Crystal & Space group & System & experiment & Functional & Result \\
\hline
CaCd₂Sb₂ & P-3m1 & - & - & M06-HF & calculated smallest direct gap 5.447 eV \\
RbSbCl₃F & P1 & - & - & HSE06 & calculated smallest direct gap 4.715 eV; shear modulus (Hill average) 2.97 GPa; Young's modulus (Hill average) 7.98 GPa; Poisson's ratio (Hill average) 0.342; longitudinal speed of sound in a polycrystal 2.114 km/s; transverse speed of sound in a polycrystal 1.035 km/s \\
Mg₄SeTe₃ & R3m & -2.4% (0001) biaxial strain, out-of-plane dimension fixed & - & r2SCAN & calculated smallest direct gap 2.653 eV \\
CsGeH₃ & R3m & - & - & GW (G0W0@r2SCAN) & calculated smallest direct gap 3.215 eV \\
Ga₂AlP₃ & P3m1 & -1% isotropic strain within the (0001) plane & - & r2SCAN0 & calculated smallest direct gap 3.920 eV \\
CsNaS & P4/nmm & - & - & GW (G0W0@PBEsol) & calculated smallest direct gap 4.253 eV \\
CdAlSbSe & R3m & - & - & evGW0@r2SCAN & calculated smallest direct gap 1.535 eV \\
SeS & P1 & - & - & PBEsol+D3+SOC & calculated smallest direct gap 1.925 eV \\
Mg₂BeHg₃Se₃Te₃ & Cm & - & - & HISS & calculated smallest direct gap 1.297 eV; hole mass (harmonic mean over directions) 0.233 m_e \\
HfZrO4 & I-4m2 & at 10 GPa & - & GLLB-SC & calculated smallest direct gap 7.486 eV \\
CdZn₃S₄ & P-4m2 & - & Cd0.25Zn0.75S (alloy, P63mc): band gap = 3.2 eV (film, optical absorption) & HSE06 & calculated smallest direct gap 2.899 eV \\
Mg₃SSe₂ & Immm & P = 2.5 GPa & - & HSE06 & calculated smallest direct gap 2.979 eV \\
InAl₄P₃As₂ & R3m & P = 3 GPa & - & r2SCAN+D3(BJ) & calculated smallest direct gap 2.378 eV \\
ScAlN2 & Cm & on the lattice of ScGaN2 & - & HSE06 & calculated smallest direct gap 3.923 eV \\
KRbSe & F-43m & - & - & r2SCAN & calculated smallest direct gap 2.570 eV \\
Ge₅SSe₃Te & R3m & P = 1.5 GPa & - & HSE06 & calculated smallest direct gap 0.698 eV \\